We ran GW (G0W0@r2SCAN) on AgGa$_{2}$AsSe$_{2}$ (No. 119) and found that its theoretical least direct gap is 0.99 eV, its theoretical band gap with spin-orbit coupling is 0.92 eV and its theoretical least direct gap with spin-orbit coupling is 0.92 eV.

We ran GW (G0W0@HSE06) on Bi$_{2}$ZnO$_{6}$ (No. 136) and found that its theoretical least direct gap is 0.95 eV, its quasiparticle weight at valence top is 0.72 and its quasiparticle weight at conduction bottom is 0.79. In experiments on it, the band gap is 1.53 eV (trirutile).

We ran GW (G0W0@r2SCAN) on LaHBr2 (P63/mmc) and found that its theoretical least direct gap is 5.74 eV, its theoretical band gap with spin-orbit coupling is 5.72 eV and its theoretical least direct gap with spin-orbit coupling is 5.72 eV.

We ran HSE on Cs$_{8}$Br$_{3}$Cl$_{4}$ (No. 12) and found that its theoretical least direct gap is 0.79 eV.

We ran GW (G0W0@r2SCAN) on Cu2InAlSe3S (P1) and found that its theoretical least direct gap is 1.61 eV, its theoretical band gap with spin-orbit coupling is 1.59 eV and its theoretical least direct gap with spin-orbit coupling is 1.59 eV.

We ran HSE on Cs$_{2}$RbMnH$_{6}$ (No. 139) and found that its theoretical least direct gap is 0.80 eV.

We ran GW (G0W0@r2SCAN) on Nb$_{2}$Co$_{2}$GaSb (No. 122) and found that its theoretical least direct gap is 1.02 eV, its theoretical band gap with spin-orbit coupling is 1.00 eV and its theoretical least direct gap with spin-orbit coupling is 1.00 eV.

When La$_{2}$O$_{2}$Te (No. 139) (single point on the r2SCAN geometry) is calculated with G0W0@r2SCAN, plus r2SCAN's shift by spin-orbit coupling, the theoretical least direct gap is 3.28 eV.

When Sr4V2O4(Se2O5)(SeO3)4 (Fdd2) (on the r2SCAN structure) is calculated with G0W0@HSE06, the theoretical least direct gap is 5.44 eV. Experiment gives Sr4V2O4(Se2O5)(SeO3)4 (Fdd2) a band gap of 2.66 eV (powder, UV-vis diffuse reflectance).

When Ba$_{3}$Lu$_{4}$O$_{9}$ (No. 155) is calculated with GW (G0W0@r2SCAN), the theoretical least direct gap is 5.21 eV, the quasiparticle weight at conduction bottom is 0.84, the theoretical band gap with spin-orbit coupling is 5.03 eV and the theoretical least direct gap with spin-orbit coupling is 5.03 eV. Measurements on Ba3Lu4O9 (R3) find a band gap of 5.64 eV (powder, diffuse reflectance).

When Sr2CuInO3S (P4/nmm) is calculated with GW (G0W0@r2SCAN), the theoretical least direct gap is 2.35 eV, the theoretical band gap with spin-orbit coupling is 2.33 eV and the theoretical least direct gap with spin-orbit coupling is 2.33 eV. In the lab, Sr2CuInO3S (P4/nmm) shows a band gap of 2.29 eV (powder, diffuse reflectance).

When Y$_{3}$CuSnS$_{7}$ (No. 173) is calculated with GW (G0W0@r2SCAN), the theoretical least direct gap is 2.79 eV, the theoretical band gap with spin-orbit coupling is 2.78 eV and the theoretical least direct gap with spin-orbit coupling is 2.78 eV.

When BiMgF$_{6}$ (No. 148) is calculated with HSE, the theoretical least direct gap is 1.58 eV and the theoretical band gap with spin-orbit coupling is 1.33 eV.

We ran GW (G0W0@r2SCAN) on Ag$_{4}$HgGe$_{2}$S$_{7}$ (No. 9) and found that its theoretical least direct gap is 1.85 eV, its theoretical band gap with spin-orbit coupling is 1.82 eV and its theoretical least direct gap with spin-orbit coupling is 1.83 eV.

We ran GW (G0W0@HSE06) on CuHgInTe$_{3}$ (No. 8) and found that its theoretical least direct gap is 0.68 eV.

When AlBiHf2Pd2 (I-42d, No. 122) is calculated with GW (G0W0@r2SCAN), the theoretical least direct gap is 0.51 eV, the theoretical band gap with spin-orbit coupling is 0.50 eV and the theoretical least direct gap with spin-orbit coupling is 0.50 eV.

We ran GW (G0W0@r2SCAN) on AgCuS (No. 62) and found that its theoretical least direct gap is 1.05 eV, its quasiparticle weight at valence top is 0.71, its quasiparticle weight at conduction bottom is 0.74, its theoretical band gap with spin-orbit coupling is 1.06 eV and its theoretical least direct gap with spin-orbit coupling is 1.06 eV. Experiment gives AgCuS (room-temperature orthorhombic (beta), Cmc21) a band gap of 1.25 eV (powder, 300 K, diffuse reflectance) and a band gap of 0.9 eV (optical diffuse reflectance).

When Pb$_{2}$VO$_{2}$(SeO$_{3}$)$_{2}$Cl (No. 4) (single point on the r2SCAN geometry) is calculated with G0W0@r2SCAN, plus r2SCAN's shift by spin-orbit coupling, the theoretical least direct gap is 3.10 eV.

We ran G0W0@r2SCAN on YNiSb (No. 216) (single point on the r2SCAN geometry) and found that its theoretical least direct gap is 1.42 eV.

When K$_{2}$AmO$_{3}$ (No. 12) is calculated with HSE, the theoretical least direct gap is 2.22 eV.

We ran GW (G0W0@r2SCAN) on Ag$_{2}$HgO$_{2}$ (No. 96) and found that its theoretical least direct gap is 1.43 eV, its theoretical band gap with spin-orbit coupling is 1.42 eV and its theoretical least direct gap with spin-orbit coupling is 1.42 eV.

When CdCoTeO$_{6}$ (No. 163) is calculated with HSE, the theoretical least direct gap is 2.75 eV and the theoretical band gap with spin-orbit coupling is 2.70 eV.

When Ba$_{3}$BiHf$_{2}$O$_{9}$ (No. 164) is calculated with r²SCAN, the theoretical least direct gap is 0.57 eV and the theoretical band gap with spin-orbit coupling is 0.52 eV.

When Cu$_{2}$ZnSnSe$_{3}$S (No. 8) is calculated with GW (G0W0@HSE06), the theoretical least direct gap is 1.00 eV. When Cu2ZnSn(S0.25Se0.75)4 (alloy, kesterite, I-4) is measured, the optical gap is 1.1 eV (film, solar cell absorber, S/(S+Se) ratio by EDS, external quantum efficiency).